Calculated properties

formula; symmetry; functional; total magnetic moment per atom [μ_B/atom]; experiment
YbOs₂Si₂ (ytterbium osmium silicide); I4/mmm; r²SCAN; 0.00; -
NaV₃(PO₄)₃; Ima2; r²SCAN; 0.00; -
tau-MnAl; P4/mmm; r²SCAN; 0.00; -
spinel MnCr₂S₄; Fd3̄m; r²SCAN; 0.86; net moment 0.176 μB/atom (roughly, in a non-collinear structure of the Yafet–Kittel type, at 1.8 K, by SQUID magnetometry, on a single crystal)
MgGa₂V₃O₈ (magnesium gallium vanadium oxide); C2/m; r²SCAN; 0.00; -
Sr₂MnO₃Cl; P4/nmm; r²SCAN; 0.57; -
FeOBr; Pmmn; r²SCAN+U+rVV10; 0.00; -
intermetallic Ti₃Sn; Cmcm; r²SCAN; 0.00; -